First-principles data

At the PBE+D3(BJ) level, ordered W$_{0.75}$Mo$_{0.25}$S$_2$ (space group Pmm2, #25) ((010)-plane biaxial strain: -1.5%) shows a volume of 16.9 Å3/atom. According to vdW-DF2, NiPtRu$_2$ (space group P$\bar{6}$m2, #187) has a volume of 14.9 Å3/atom. At the MACE-MPA-0+D3(BJ) (machine-learned potential) level, ordered Hg$_{0.5}$Zn$_{0.5}$S (space group R3m, #160) shows a volume of 22.6 Å3/atom. At the r2SCAN level, TiMoN2 (space group P-6) (-1% uniaxial strain along [11-20]) shows a volume of 10.5 Å3/atom. According to r2SCAN, AlInO$_3$ (space group R32, #155) (uniaxial strain ∥ [0001]: +1.5%) has a volume of 10.6 Å3/atom. At the PBEsol level, Ti12In2TlSn (space group P-6m2) (+2.25% uniaxial strain along [0001]) shows a volume of 17.7 Å3/atom. According to RPBE, Ni$_2$Pt$_3$Co$_2$Mn (space group P4mm, #99) (remark: doubtful) has a volume of 13.5 Å3/atom. According to PBEsol+D3(BJ), CdSiN2 (space group R3m) has a volume of 11.8 Å3/atom. At the LDA level, hcp Cd (space group P63/mmc) shows a volume of 19.5 Å3/atom. Measurements on it find a volume of 21.59 Å³/atom (diffraction). According to PBEsol, MnCo7 (space group P4/mmm) has a volume of 10.4 Å3/atom. According to CHGNet 0.3.0 (machine-learned potential), Ga$_3$In$_2$P$_2$As$_3$ (space group Imm2, #44) (uniaxial strain ∥ [001]: -3%) has a volume of 24.5 Å3/atom. According to SevenNet-l3i5 (machine-learned potential), AlGaO$_3$ (space group Cm, #8) ((001)-plane biaxial strain: -0.75%) has a volume of 10.2 Å3/atom.